crystal & symmetry & system & method & remark & result & lab value \\
\hline
Na4ZnP2 & R-3m & - & vdW-DF-cx & - & theoretical direct band gap 1.109 eV & - \\
C$_{4}$H$_{11}$NO$_{2}$S & Pmn2$_{1}$, #31 & - & HSE06+D3 & doubtful: two programs disagree under rVV10 & V/N 9 A^3/atom & volume 8.89 Å³/atom (100 K, diffraction) \\
Zr$_{2}$NbVO$_{8}$F$_{2}$ & Cm, #8 & - & HSE06 hybrid DFT & - & formation enthalpy -3.2 eV atom⁻¹ & - \\
SrLa$_{2}$SnO$_{6}$ & R3, #146 & - & r2SCAN meta-GGA & - & electron effective mass 0.56 m0 & - \\
URuSb$_{2}$ & P4/nmm, #129 & - & DFT (PBEsol) & - & formation enthalpy -0.3 eV atom⁻¹ & - \\
Y2Co5As2 & P4/mmm & - & DFT (PBEsol) & - & volumetric mass density 7.899 g/cm³; mean nearest-neighbor separation 2.425 Å; unit-cell parameter a 3.949 Å; c lattice constant 8.390 Å; avg. NN distance at the As site (4 neighbors) 2.225 Å & - \\
Nd$_{2}$MnReSn$_{2}$ & P-4m2, #115 & pressurized to 1.5 GPa & DFT (PBEsol) & - & unit-cell parameter a 4.396 Å; c lattice constant 7.094 Å; volumetric mass density 9.289 g/cm³; mean nearest-neighbor separation 2.836 Å; shortest bond length from Mn to its first coordination sphere 2.707 Å; longest Mn–X distance (X = first-shell neighbor) 2.707 Å & - \\
BeAg2GeS4 & I-4 & - & HSE06 hybrid DFT & - & unit-cell parameter a 5.667 Å; c lattice constant 9.868 Å; volumetric mass density 4.460 g/cm³; mean nearest-neighbor separation 2.241 Å & - \\
MgCd2Zn4Te7 & R3m & at 1 GPa & AK13 & - & theoretical energy gap 1.9 eV & - \\
Bi$_{2}$Sb$_{2}$STe$_{5}$ & P2/m, #10 & (001) in-plane biaxial strain of +1% & B1WC & - & theoretical energy gap 0.6 eV & - \\
IrHgS$_{4}$ & P2/m, #10 & - & r2SCAN meta-GGA & - & mean density of states in a window of roughly ±0.2 eV centred on E$_{F}$ 0.444 states/eV per atom; isotropic shear modulus μ (Hill approximation) 26.07 GPa; Young's modulus (Voigt–Reuss–Hill average) 68.68 GPa; Poisson's ratio from the Hill-averaged bulk and shear moduli 0.317; polycrystalline longitudinal sound velocity 3.646 km s⁻¹; polycrystalline shear wave velocity 1.886 km s⁻¹ & - \\
C2N2O6S2 & C2/c & at 3 GPa & DFT-LDA & - & electron effective mass 2.92 m0 & - \\
GaAlSTeSe & P1, #1 & ordered P1 structure with 43% unlike-atom pairs & r2SCAN meta-GGA & - & theoretical energy gap 2.4 eV & - \\
Ru$_{3}$Ni$_{2}$ & R-3m, #166 & same cell size and shape as Co$_{3}$Ni$_{2}$ & SCAN+rVV10 & - & mean density of states in a window of roughly ±0.2 eV centred on E$_{F}$ 1.024 states/eV per atom; spin polarization P close to the Fermi level -23.24 %; largest atomic spin magnetic moment 0.470 Bohr magnetons & - \\
CdZnTe$_{2}$ & P4/mmm, #123 & - & N12 & - & Debye temperature (elastic) 188.3 K & - \\
La5Cd2Sn & I4/mcm & -2.4% biaxial strain in the (001) plane & HSE12s & - & V/N 33 A^3/atom & - \\
KNiAu3C6N6 & P312 & - & r2SCAN meta-GGA & - & largest atomic spin magnetic moment 1.675 Bohr magnetons & - \\
B11 TiAu & P4/nmm, #129 & uniaxial strain ε = -0.8% along [001] & CHGNet 0.3.0 (machine-learned potential) & doubtful: it relaxed to a cell whose proportions differ from the given one's by over 8% & V/N 17 A^3/atom & unstrained TiAu (Pm-3m): volume 17.23 Å³/atom (diffraction) \\
Pt$_{7}$Pd$_{2}$ & P-62m, #189 & - & EAM (force field) & without LO-TO splitting & highest phonon wavenumber at q = 0 (without LO–TO splitting) 175 cm-1 & - \\
PbHfSiO5 & C2/c & on the lattice of CaHfSiO5 & DFT (PBEsol) & - & electron effective mass 1.09 m0 & - \\
V$_{2}$Nb$_{2}$Ge$_{3}$ & R-3m, #166 & same cell size and shape as Ti$_{2}$Nb$_{2}$Ge$_{3}$ & r2SCAN meta-GGA & - & mean nearest-neighbor separation 2.595 Å; avg. NN distance at the V site (6 neighbors) 2.616 Å & - \\
UBi$_{2}$O$_{6}$ & P-3m1, #164 & (0001) in-plane biaxial strain of +3% & DFT (PBEsol) & - & static dielectric constant κ 46 & - \\
FrKNaSb & P-3m1, #164 & - & HSE06 hybrid DFT & - & theoretical energy gap 0.7 eV & - \\
Co$_{2}$Ru$_{2}$Ni$_{3}$ & R3m, #160 & - & BEEF-vdW & doubtful: it includes the strain energy of another functional's geometry & formation enthalpy 0.1 eV atom⁻¹ & - \\
NbCdI$_{4}$ & C2/m, #12 & - & r²SCAN+D3(BJ) & - & formation enthalpy -0.7 eV atom⁻¹ & - \\
Mn$_{2}$HfTeO$_{8}$ & Cmmm, #65 & AFM, alternating (001) planes & mBEEF & - & magnetization M 0.0 μ_B/atom & - \\
Mg$_{2}$BeCd$_{3}$Se$_{6}$ & P3m1, #156 & - & DFT-LDA & - & hole conductivity effective mass (directional harmonic mean) 0.289 m0 & - \\
HgZnSeTe & Cc, #9 & - & PET-OMAD-S (machine-learned potential) & - & formation enthalpy -0.3 eV atom⁻¹ & - \\
BaPbScNbO$_{6}$ & R3, #146 & - & HSE06 hybrid DFT & doubtful & theoretical energy gap 4.2 eV & - \\
Al$_{3}$B$_{3}$Sb$_{4}$As$_{2}$ & P3m1, #156 & - & DFT (PBEsol) & - & V/N 21 A^3/atom & - \\
Mn3Ga & P63/mmc & - & PBEsol+SOC & - & theoretical energy gap 0.0 eV & Mn3Ga (tetragonal DO22, I4/mmm): band gap 0 eV (a metal, no gap) \\
Na$_{4}$UO$_{5}$ & I4/m, #87 & uniaxial strain ε = +1.5% along [001] & r2SCAN meta-GGA & - & lowest Γ-point phonon frequency excluding acoustic modes (imaginary reported as negative) 124.5 cm-1; direction-averaged optical dielectric constant 3.309; static refractive index n(0) averaged over directions 1.819; linear birefringence (e-ray index minus o-ray index) 0.091 & - \\